Calculated properties

| Crystal | Symmetry | Case | Method | Result | expt. |
|---|---|---|---|---|---|
| Ni2V4O9 | Cc | j: 0.2, double counting: following, bands: r2scan, kelvin: 600 | r2SCAN+DMFT at 600 K with J = 0.2 eV, paramagnetic | PM-state E_gap (DMFT) 0.0 eV; largest dynamically screened local magnetic moment along a single axis in the paramagnetic phase (DMFT) 1.75 μ_B; largest single-axis instantaneous local moment from dynamical mean-field theory 1.95 μ_B | - |
| Fe4Al3 | I4/mmm | - | r2SCAN | modulus of elasticity in shear 74 GPa; elastic modulus (E) 190 GPa | - |
| CaV2(PO4)2 | C2/c | - | r2SCAN+U | formation energy per atom -2.69 eV atom⁻¹ | - |
| D03 Fe3Ga | - | - | PBEsol | modulus of elasticity in shear 74 GPa; elastic modulus (E) 198 GPa | - |
| B2 ZrCo | Pm-3m | - | r2SCAN | formation energy per atom -0.32 eV atom⁻¹ | formation enthalpy -71.6 kJ/mol (298 K, direct synthesis calorimetry) |
| Mn3Co8Si5 | Pm-3m | - | r2SCAN+DMFT at 600 K with a fixed double counting, paramagnetic | PM-state E_gap (DMFT) 0.0 eV; largest single-axis instantaneous local moment from dynamical mean-field theory 3.48 μ_B; largest dynamically screened local magnetic moment along a single axis in the paramagnetic phase (DMFT) 3.27 μ_B | - |
| MgGa2Se4(103) slab | I-4 | - | r2SCAN+rVV10 | surface formation energy 0.67 J m⁻² | - |
| Cd3Ga2Se6 | R3 | - | r2SCAN+rVV10 | V/N 27.1 Å3/atom | - |
| Ti2Si | P-62m | - | r2SCAN | formation energy per atom -0.71 eV atom⁻¹ | - |
| Ti3V2Mn3 | Immm | - | r2SCAN | magnetic moment 0.00 Bohr magnetons per atom | - |
| SiSe | Cmc21 | - | HSE06 | theoretical minimum direct band gap 1.37 eV; theoretical band gap including spin-orbit coupling 1.26 eV | - |
| YCo3(001) slab | Cmcm | - | r2SCAN | surface formation energy 1.56 J m⁻² | - |
| La2ZnGa3(111) slab | Fmmm | - | r2SCAN | workfunction 3.54 eV | - |
| Ti3Se | I-4 | - | PBEsol+DMFT at 600 K with a fixed double counting, paramagnetic | PM-state E_gap (DMFT) 0.0 eV; mass enhancement m*/m from DFT+DMFT 1.20; DMFT electronic specific heat coefficient per formula unit 9.5 mJ/(mol K²); largest single-axis instantaneous local moment from dynamical mean-field theory 1.67 μ_B; largest dynamically screened local magnetic moment along a single axis in the paramagnetic phase (DMFT) 0.17 μ_B | - |
| La8GeAs5 | I-4 | - | r2SCAN+rVV10 | formation energy per atom -1.46 eV atom⁻¹ | - |
| Ti2O(PO4)2·2H2O | P-1 | - | HSE06 | theoretical minimum direct band gap 4.57 eV | - |